Simulation summary

beta-MnO2 / DFT (PBEsol) / volume 9.0 Å³/atom; vs expt.: volume = 9.26 Å³/atom (diffraction)
LuYLa2O6 [P3m1, no. 156] / MACE-MPA-0 (machine-learned potential) / softest optical mode frequency at q = 0 (negative if unstable) 52.82 cm^-1
Hf5Ge3 [P63/mcm, no. 193] / DFT (PBE) / volume 19.3 Å³/atom
Sn2Ge3Si3 [P3m1, no. 156] / PET-OMAD-S (machine-learned potential) / ΔHf 0.10 eV/atom
GaInSeTe [P-6m2, no. 187] / DFT-LDA / softest optical mode frequency at q = 0 (negative if unstable) 18.97 cm^-1
AlYIn2N4 [Cm, no. 8] / DFT (PBE) / transverse elastic wave velocity in the polycrystal 2.984 km s⁻¹ / elastic-constant Debye temperature TD 403.2 K
TaLuO4 [Cmmm, no. 65] / SevenNet-0 (machine-learned potential) / softest optical mode frequency at q = 0 (negative if unstable) -30.25 cm^-1
TaAsI [P-6m2] / r2SCAN+D3(BJ) / mass density 8.912 g/cc / mean nearest-neighbour (NN) spacing 2.686 Å / lattice parameter along the a axis 3.609 Å / c-axis lattice parameter 25.30 Å / first-shell ⟨d⟩ at the As site 2.649 Å
TaYO4 [P21, no. 4] / PBE0@PBE / theoretical band gap 5.71 eV; vs expt.: TaYO4 (phase not stated): optical gap = 5.0 eV (luminescence excitation spectrum)
PbSe, free-standing 2D crystal / DFT (PBEsol) / theoretical band gap 1.13 eV
zinc blende ZnS / DFT (PBEsol) / Hill-averaged shear modulus GH 34.67 GPa / aggregate Young's modulus Y (VRH) 90.77 GPa / elastic constant C11 107.3 GPa / elastic constant C12 65.23 GPa / elastic constant C44 48.42 GPa; vs expt.: shear modulus = 31.2 GPa (β), Young's modulus = 74.5 GPa (Cleartran), C11 = 103.2 GPa (cubic, single crystal), C12 = 64.6 GPa (cubic), C44 = 44.83 GPa (cubic, single crystal, 300 K, ultrasonic)
zinc blende AlP, -1.5% [001] uniaxial strain / GW (G0W0 from PBE) / theoretical band gap 2.22 eV; vs expt.: unstrained AlP (F-43m): band gap = 2.45 eV (300 K)
GeSiO4 [P321, no. 150] / r2SCAN meta-GGA / electron band mass 0.57 m_e
monoclinic MoTe2, +2% isotropic strain within the (001) plane / PBE+D3(BJ) / volume 24.8 Å³/atom; vs expt.: unstrained MoTe2 (P63/mmc): volume = 24.96 Å³/atom (diffraction)
alpha-Ta2C / PET-OMat-S (machine-learned potential) / volume 13.9 Å³/atom; vs expt.: volume = 13.77 Å³/atom (293 K, diffraction)
MoZrN2 [P-3m1, no. 164] / DFT (PBEsol) (remark: doubtful) / average DOS within approximately ±0.2 eV of the Fermi level 0.323 states/eV per atom